Simulation summary

PET-OMat-S (machine-learned potential) gives the silver indium gallium sulfide Ag₂InGaS₄ (I-4) (ε_[001] = -1.6%, uniaxial) a strain energy of 0.458 meV atom⁻¹ and a uniaxial stress (+ tensile, − compressive) of -0.390 GPa.

PW91 gives antimony tetroxide (SbO₂) (I4₁/amd) a V/N of 16.7 A^3/atom. In the lab, SbO2 (Pna21) shows a volume of 12.81 Å³/atom (diffraction).

PBE predicts that ZnPbSeTe (R3m) has a calculated density of 5.886 g/cm3, a mean nearest-neighbor separation of 2.720 Å, an a of 4.206 Å, a cell length c of 26.47 Å and a ⟨d⟩ from the Pb site to its 4 NNs of 3.152 Å.

PBEsol predicts that the rubidium potassium niobium oxide RbKNb₂O₆ (P4/mmm) (ε = +1.6% along [001], all other strain components zero) has a strain energy of 3.974 meV atom⁻¹ and a uniaxial stress (+ tensile, − compressive) of 5.980 GPa.

PBEsol predicts that SiGe (P3m1) has a stiffness matrix element C33 of 190.0 GPa, a stiffness matrix element C44 of 44.46 GPa, a ν_VRH of 0.218, a theoretical Vickers hardness (H_v, empirical model) of 8.570 GPa, an aggregate compressional wave velocity V_P of 6.321 km/s and an isotropic aggregate V_S of 3.796 km/s.

PBE gives lutetium tantalate (LuTaO₄) (P-4m2) a V/N of 11.4 A^3/atom. In the lab, LuTaO4 (P2/c) shows a volume of 11.92 Å³/atom (diffraction).

WC predicts that La-123 (La-123) (biaxially strained by -1.6% in the (001) plane) (remark: doubtful) has an electronic DOS in a window of about ±0.4 eV centered on the Fermi energy of 0.336 states/eV per atom.

PBEsol gives willemite-II Si3N4 (I-43d) (at 6 GPa) a V/N of 9.4 A^3/atom. Experimentally, Si3N4 (P63/m) at ambient pressure has a volume of 10.39 Å³/atom (200 K, diffraction).

revPBE+D3(BJ) predicts that gallium phosphide (GaP) (R-3m) has a calculated min. direct gap of 1.324 eV. When GaP (F-43m) is measured, the smallest direct gap is 2.78 eV (E0 end point of the alloy series).

PBE predicts that the scandium aluminum nitride ScAl₃N₄ (Pm) has a ⟨d⟩ from the Sc site to its 4 NNs of 2.071 Å.

PET-MAD-S 1.6 (machine-learned potential) predicts that rock salt zinc telluride has a formation energy from the elements of -0.26 eV per atom. Experimentally, ZnTe (F-43m) has a formation enthalpy of -28.5 kcal/mol (298 K).

SevenNet-l3i5 (machine-learned potential) predicts that Hf₄PdCd intermetallic (C2/m) (ε_[010] = -2%, uniaxial) has a strain energy of 1.158 meV atom⁻¹ and a uniaxial stress (+ tensile, − compressive) of -0.868 GPa.

LDA gives SnSi₂Ge₃ (P3m1) (ε_[0001] = -0.5%, uniaxial) a strain energy of 0.256 meV atom⁻¹ and a uniaxial stress (+ tensile, − compressive) of -0.722 GPa.

PBEsol gives BaPbSn2O6 (Amm2) a m_e* of 0.23 m_e.

LAK gives lanthanum scandate (LaScO₃) (P3m1) a m_e* of 1.01 m_e.

r2SCAN+D3(BJ) predicts that Ga₂In₂SSe₃ (P3m1) (biaxially strained by -1% in the (0001) plane) has an a of 3.802 Å, a cell length c of 16.49 Å, a calculated density of 5.133 g/cm3, a mean nearest-neighbor separation of 2.511 Å, a shortest Ga–neighbor distance in the first coordination shell of 2.397 Å and a d_max from Ga to its first coordination shell of 2.470 Å.